Computed values

Q: What does HSE06 give for KCd2F5 (space group #71)?
A: The calculated direct gap Eg,dir is 5.757 eV.

Q: What does PBEsol give for Mn2NiMoO6 (space group R3) (remark: doubtful)?
A: The V/N is 9.8 Å³/atom.

Task: estimate the MN12-SX result for SiC (space group P3m1).
Answer: calculated direct gap Eg,dir 4.005 eV and harmonic mean of the directional hole effective masses 0.540 m₀
As measured, SiC (3C, F-43m) has a smallest direct gap of 6.0 eV (298 K). As measured, SiC (4H, P63mc) has a hole mass of 1 m_e (density-of-states).

Q: What does r2SCAN give for Fe7Al (space group #139) (ε_biax = +2.4% in the (001) plane)?
A: The net spin moment is 2.23 μB/atom.

Task: estimate the PBEsol result for RuAgF6 (space group R-3) (-2.4% uniaxial strain along [0001]).
Answer: net spin moment 0.38 μB/atom

Q: What does r2SCAN give for PtTi4Al5 (space group #83) ([001] axis strained uniaxially by -1.2%)?
A: The electronic density of states near the Fermi level (within about 0.2 eV) is 0.554 states/eV per atom, the total energy per atom referenced to zero strain is 0.845 meV/atom and the uniaxial stress (tension positive) is -0.932 GPa.

Q: What does HSE06 give for Li3La3Pd2PtSi3 (space group #44)?
A: The calculated direct gap Eg,dir is 0.634 eV.

Task: estimate the rVV10 result for C6H6IP (space group #11) (P = 2 GPa).
Answer: calculated Eg 2.13 eV

Q: What does LDA give for FeRh3Al2 (space group P4/mmm) (-2.4% biaxial strain in the (001) plane)?
A: The electronic density of states near the Fermi level (within about 0.2 eV) is 0.515 states/eV per atom, the spin polarization near the Fermi level is -48.09 %, the maximum spin magnetic moment on a single atom is 2.905 μB, the local orbital moment on the most magnetic species is 0.071 μB, the total energy per atom referenced to zero strain is 12.78 meV/atom and the avg. in-plane stress (+ = tension) is -6.130 GPa.

Task: estimate the PET-OMat-S (machine-learned potential) result for Y3Pt4As4 (space group #71) (remark: without LO-TO splitting).
Answer: highest Γ-point phonon frequency 263 1/cm

Q: What does PBEsol give for NbMoCo4 (space group #216) (with the lattice vectors of MnNbCo4)?
A: The electronic density of states near the Fermi level (within about 0.2 eV) is 1.776 states/eV per atom.

Task: estimate the HSE06 result for Cu2CdSiS4 (space group Pmn21).
Answer: calculated direct gap Eg,dir 2.372 eV and median energy of optical transitions 7.091 eV
Experiment gives it a band gap of 2.45 eV (orthorhombic).

Q: What does vdW-DF3-opt2 give for Ga2PAs (space group #123)?
A: The calculated Eg is 0.00 eV.
In experiments on Ga2PAs (alloy, F-43m), the band gap is 2.0 eV (300 K).

Task: estimate the DD-RSH-CAM result for C14H12N2O4 (space group #2) (ε_biax = +1.6% in the (001) plane).
Answer: calculated direct gap Eg,dir 5.897 eV

Q: What does PBEsol give for Mn5Pt (space group #189)?
A: The V/N is 11.1 Å³/atom.

Task: estimate the r2SCAN result for Hg3Zn2Te5 (space group #160).
Answer: V/N 32.7 Å³/atom

Task: estimate the r2SCAN result for CsY5S8 (space group #12).
Answer: minimum first-shell distance around Cs 3.686 angstrom and distance from cesium to the furthest atom in its first coordination sphere 4.163 angstrom

Q: What does PBEsol give for ErTiSi (space group #129) (ε_biax = +1.6% in the (110) plane) (remark: doubtful: the cells may be in different spin or electronic states, so their differences needn't come from the stated change)?
A: The net spin moment is 0.94 μB/atom.

Q: What does vdW-DF give for BaAgAlGa2 (space group Imm2)?
A: The electronic density of states near the Fermi level (within about 0.2 eV) is 0.402 states/eV per atom.

Q: What does PBEsol give for Mo2CrTaN4 (space group #164)?
A: The formation energy from the elements is -0.73 eV/atom.

Task: estimate the r2SCAN+D3(BJ) result for C6H3Cl2NO2 (space group P21/m) (at 4 GPa).
Answer: V/N 10.4 Å³/atom
Experiment gives C6H3Cl2NO2 (P21/m) at ambient pressure a volume of 13.26 Å³/atom (293 K, diffraction).

Task: estimate the PBEsol+DMFT result for NbCrN (space group P4/nmm).
Answer: largest long-lived d-shell local moment in the paramagnetic state 0.113 μB, maximum equal-time d-shell moment 1.917 μB and effective mass enhancement 1.223

Task: estimate the PET-OMAD-S+D3(BJ) (machine-learned potential) result for La2CdPtO6 (space group R-3) (+2.4% uniaxial strain along [1-100], other dimensions held).
Answer: total energy per atom referenced to zero strain 4.566 meV/atom and uniaxial stress (tension positive) 4.612 GPa

Q: What does PBEsol+DMFT give for Co7Ag (space group #42)?
A: The largest long-lived d-shell local moment in the paramagnetic state is 0.928 μB, the maximum equal-time d-shell moment is 1.647 μB and the effective mass enhancement is 2.470.

Task: estimate the B3LYP result for Pb4Mg2Se5Te (space group P-3m1).
Answer: V/N 28.8 Å³/atom

Q: What does r2SCAN give for Lu2Si2O7 (space group C2/m) (+2.25% shear strain between [001] and [010])?
A: The calculated Eg is 5.31 eV.
In the lab, unstrained Lu2Si2O7 (C2/m) shows an optical gap of 7.15 eV (10 K, exciton peak in synchrotron VUV luminescence excitation).

Q: What does PBEsol give for ScTaO4 (space group #30)?
A: The V/N is 11.6 Å³/atom.

Task: estimate the HSE06 result for Sc2Ti2O7 (space group #227).
Answer: calculated Eg 4.05 eV

Q: What does PET-MAD-S 1.6+D3(BJ) (machine-learned potential) give for C5H4N2O3S2 (space group #2) (P = 1.5 GPa) (remark: doubtful: it relaxed to a cell whose proportions differ from the given one's by over 8%; without LO-TO splitting)?
A: The highest Γ-point phonon frequency is 3534 1/cm.

Task: estimate the HSE06 result for Hf2InTe4 (space group #10) ([010] axis strained uniaxially by +3%).
Answer: calculated Eg 0.00 eV

Task: estimate the HSE06 result for NaLiV2Se3S (space group #12) (ε_biax = +1.5% in the (001) plane) (remark: doubtful).
Answer: harmonic mean of the directional hole effective masses 1.192 m₀

Q: What does BEEF-vdW give for CoNiZnO4 (space group Imma)?
A: The electronic density of states near the Fermi level (within about 0.4 eV) is 0.322 states/eV per atom, the spin polarization near the Fermi level is 76.42 % and the maximum spin magnetic moment on a single atom is 0.827 μB.